1. hexagonal barium bromide, -1.5% [1-100] uniaxial strain: HSE06 calculated direct band gap 5.016 eV
2. orthorhombic SrZn2AlSi in Imm2, no. 44: r2SCAN electronic density of states near the Fermi level (within about 0.2 eV) 0.211 states/eV per atom, polarization-averaged intraband plasma energy 4.573 eV, orientation-averaged ρλ product 20.74 10⁻¹⁶ Ω m²
3. YAl2 in P6/mmm, +2% biaxial strain in the (0001) plane: PBEsol electronic density of states near the Fermi level (within about 0.2 eV) 0.403 states/eV per atom, mean Fermi velocity ⟨vF⟩ 5.712 10⁵ m/s, mean in-plane stress (negative in compression) 2.837 GPa
4. monoclinic KCd2InTeSe3 in Cm, no. 8: MACE-MPA-0 (machine-learned potential) elastic Debye temperature θD 129.2 K
5. cubic Fr2TlInCl6 in Fm-3m, no. 225: PBEsol+SOC atomic volume 33.2 Å³/atom
6. trigonal Ag2AsGaO4 in P-3m1, no. 164: MACE-MPA-0 (machine-learned potential) c44 24.05 GPa, Poisson's ratio (Voigt–Reuss–Hill average) 0.345
7. trigonal BaVPO6 in P312, no. 149: evGW0@PBEsol calculated direct band gap 3.936 eV
8. hexagonal copper aluminum disulfide in P63/mmc, no. 194, +2.4% [11-20] uniaxial strain, lateral dimensions fixed: r2SCAN (remark: without LO-TO splitting) highest Γ-point phonon frequency 491 cm-1 [lab value: unstrained CuAlS2 (I-42d): highest zone-centre phonon = 446 cm⁻¹ (single crystal, 300 K, Raman scattering)]
9. tetragonal In2Ga3As4Sb in I-4m2, no. 119: PBEsol (remark: without LO-TO splitting) highest Γ-point phonon frequency 251 cm-1
10. tetragonal BeHg4Se5 in I-4, no. 82, (001) biaxial strain, ε = -1%: PET-OMAD-S (machine-learned potential) (remark: without LO-TO splitting) highest Γ-point phonon frequency 449 cm-1
11. monoclinic Cu2Ga2SO3 in Cm, no. 8, at the lattice parameters of Cu2In2SO3: PBEsol (remark: without LO-TO splitting) highest Γ-point phonon frequency 642 cm-1
12. orthorhombic Cu2CdSiSe2Te2 in Fmm2, no. 42: LDA GH 25.61 GPa, Hill Young's modulus EH 68.24 GPa, Poisson's ratio (Voigt–Reuss–Hill average) 0.333, longitudinal sound speed in the polycrystalline material 4.142 km s⁻¹, transverse sound velocity vt of the polycrystalline aggregate 2.075 km s⁻¹